## monoclinic C$_{7}$H$_{5}$IO$_{2}$ in No. 4
r2SCAN+D3(BJ) results
volume: 11.7 A^3/atom
lab value: volume = 11.98 Å³/atom (153 K, diffraction)